formula, space group, case, functional, average volume per atom [Å3/atom], expt.
HgZnSSe, "P3m1, trigonal", -, HSEsol, 23.7, -
Ga4Sb4P5As3, "Pmm2, orthorhombic", -, r²SCAN, 22.3, -
hexagonal LiO, "P63/mmc, hexagonal", ε_biax = -1.5% in the (10-10) plane, HSE06, 7.8, unstrained LiO (P63/mmc): volume = 8.37 Å³/atom (diffraction)
C4Cl6Ge2O4Ru, "P21/c, monoclinic", pressure: 4 GPa, r²SCAN+rVV10, 17.7, C4Cl6Ge2O4Ru (P21/c) at ambient pressure: volume = 22.58 Å³/atom (diffraction)
Ba5Sb2OTe, "P4/mmm, tetragonal", -, r²SCAN, 38.8, -
PtSc6Se2, "P-62m, hexagonal", -, PET-OMAD-S (machine-learned potential), 19.6, -
NiW4, "I4/m, tetragonal", -, PBEsol, 14.8, -
simple cubic P, -, pressure: 5 GPa, LDA, 13.5, "P (Cmce) at ambient pressure: volume = 19.03 Å³/atom (293 K, diffraction)"
β-Ga2Se3, "Cc, monoclinic", -, PBEsol, 24.3, volume = 24.56 Å³/atom (diffraction)
C2H4P4, "Cc, monoclinic", -, r²SCAN+D3(BJ), 16.4, -
Ag2TaHf5, "P-4m2, tetragonal", -, PBEsol, 19.4, -
CoScC, "P42/mmc, tetragonal", AFM stacking of FM (001) layers, PBEsol, 12.5, -
ordered Cs0.5Rb0.5H, "P4/mmm, tetragonal", ε_biax = -2.4% in the (110) plane, AM05, 24.4, -
Ga7P5As2, "I-4m2, tetragonal", -, r²SCAN, 20.9, -
InMgCl5, "Immm, orthorhombic", -, PBEsol, 26.7, -
SiI3, R-3, -, PET-OMat-S+D3(BJ) (machine-learned potential), 40.6, "volume = 40.90 Å³/atom (173 K, diffraction)"
AlCu5, P2/m, -, PBEsol, 11.8, -
Sn4GeS4Se6, P3m1, +3.6% uniaxial strain along [0001], HSE06+D3, 25.4, -
Pt5Dy2Si2, "P4/mmm, tetragonal", -, r²SCAN, 17.2, -
HfZr2S2Te3Se, P1, Cm order with 44% unlike pairs, r²SCAN+D3(BJ), 27.8, -
Hg4Zn4SeSTe6, P1, +2.4% biaxial strain in the (001) plane, Stillinger-Weber (force field), 29.8, -
Na2Li2HfS2O2, C2/m, -, PBEsol, 14.6, -
PdTiGeSi, "Pmn21, orthorhombic", -, PBEsol, 14.8, -
Sc2Sb2Se3Te3, "Pm, monoclinic", pressure: 4 GPa, OFR2, 25.4, -